thortveitite-type dicalcium diarsenate by HSE06 => computed least direct gap 5.69 eV
cubic Zn2Ta2O7 in Fd-3m by HSE06 => computed least direct gap 3.67 eV, computed band gap with spin-orbit coupling 3.46 eV
tetragonal Al2BiAs in I-42d by HSE06+D3 => computed least direct gap 1.49 eV, computed band gap with spin-orbit coupling 1.14 eV, density 5.42 g/cm³, energy above competing phases 64 meV/atom
monoclinic Ca2GaSbN4 in P21, nonmagnetic calculation by HSE06 => computed least direct gap 2.56 eV, density 4.76 g/cm³
chalcopyrite CuAlSe2 in I-42d by HSE06 => computed least direct gap 2.28 eV; vs measured: band gap 2.6 eV
tetragonal Zn2SnS4 in I-4 by HSE06 => computed least direct gap 2.61 eV, computed band gap with spin-orbit coupling 2.58 eV
hexagonal zinc titanium nitride in P63/mmc by HSE06 => computed least direct gap 1.84 eV
LiCd2InS4 in Pmn21 by HSE06 => computed least direct gap 2.78 eV, computed band gap with spin-orbit coupling 2.76 eV
rhombohedral LiBiSn3Te5 in R3m by HSE06 => computed least direct gap 0.45 eV, computed band gap with spin-orbit coupling 0.00 eV
rhombohedral PbFe3(PO4)(SO4)(OH)6 in R3m by r2SCAN+U => computed least direct gap 2.68 eV, computed band gap with spin-orbit coupling 2.67 eV
hexagonal tungsten dinitride in P6422 by HSEsol => computed least direct gap 1.80 eV, computed band gap with spin-orbit coupling 1.61 eV, density 5.75 g/cm³, energy above competing phases 327 meV/atom; vs measured: WN2 (hexagonal): density 7700 kg/m³
orthorhombic KAlSb4 in Pnma by HSE06 => computed least direct gap 0.71 eV
tetragonal ordered AlSb0.5P0.5 in P-4m2 by HSE06 => computed least direct gap 1.23 eV, computed band gap with spin-orbit coupling 1.05 eV
cubic barium metastannate in Pm-3m by r2SCAN+rVV10 => computed least direct gap 2.15 eV; vs measured: smallest direct gap 3.57 eV (cubic perovskite, single crystal, 300 K, STEM-EELS)
BaGeO3 in P212121 by HSE06 => computed least direct gap 5.50 eV, computed band gap with spin-orbit coupling 5.44 eV
rhombohedral BiAsSe3 in R3m by HSE06+D3 => computed least direct gap 0.57 eV, computed band gap with spin-orbit coupling 0.25 eV, density 7.12 g/cm³, energy above competing phases 44 meV/atom
monoclinic ZrTaO4 in P21/c by HSE06 => computed least direct gap 1.49 eV, computed band gap with spin-orbit coupling 1.35 eV, density 7.62 g/cm³, energy above competing phases 53 meV/atom
monoclinic Rb2Cu2ThSe4 in C2/m by HSE06 => computed least direct gap 1.66 eV
rhombohedral strontium orthovanadate in R-3m by HSE06 => computed least direct gap 5.48 eV, computed band gap with spin-orbit coupling 5.29 eV; vs measured: optical gap 3.75 eV (powder, diffuse reflectance edge), band gap 3.45 eV (powder, 295 K, UV-visible diffuse reflectance)
rhombohedral Ca12Bi7GaGe12O48 in R-3 by r2SCANh => computed least direct gap 4.03 eV, computed band gap with spin-orbit coupling 3.47 eV, density 5.70 g/cm³, energy above competing phases 42 meV/atom
monoclinic Ag2PdP2O7 in C2/c by HSE06 => computed least direct gap 3.33 eV, computed band gap with spin-orbit coupling 3.20 eV
orthorhombic ZrGeTe4 in Cmc21 by HSE06 => computed least direct gap 0.86 eV, computed band gap with spin-orbit coupling 0.63 eV; vs measured: band gap 0.5 eV (photoresponse onset)
orthorhombic BaPdS2 in Cmcm by HSE06 => computed least direct gap 1.22 eV, computed band gap with spin-orbit coupling 1.22 eV
Bi2Sn3Te6 in R-3m by HSE06 => computed least direct gap 0.56 eV, computed band gap with spin-orbit coupling 0.00 eV
orthorhombic BeGeAsP in I212121 by HSE06 => computed least direct gap 1.74 eV, density 4.20 g/cm³, energy above competing phases 8 meV/atom
ErO(NO3) in Aem2 by HSE06 (remark: 4f levels left out) => computed least direct gap 4.79 eV, computed band gap with spin-orbit coupling 4.56 eV
Ga4GeSb2Te in I-42m by HSE06 => computed least direct gap 0.91 eV, computed band gap with spin-orbit coupling 0.68 eV
monoclinic CdGa4Sb4S in Cm by HSE06+D3 => computed least direct gap 1.11 eV, computed band gap with spin-orbit coupling 0.96 eV, density 5.60 g/cm³, energy above competing phases 29 meV/atom
tetragonal BaAg4Te3 in P4/mmm by HSE06 => computed least direct gap 1.05 eV
tetragonal BaAg2GeS4 in I-42m by HSE06 => computed least direct gap 2.23 eV, density 4.81 g/cm³, energy above competing phases -44 meV/atom; vs measured: density 4.898 g/cm³ (tetragonal, calculated from X-ray cell)
rhombohedral CdAlSbS in R3m by r2SCAN+rVV10 => computed least direct gap 0.62 eV
Ag2ZnSnSeS3 in Cm by r2SCANh => computed least direct gap 1.13 eV, density 5.04 g/cm³, energy above competing phases 23 meV/atom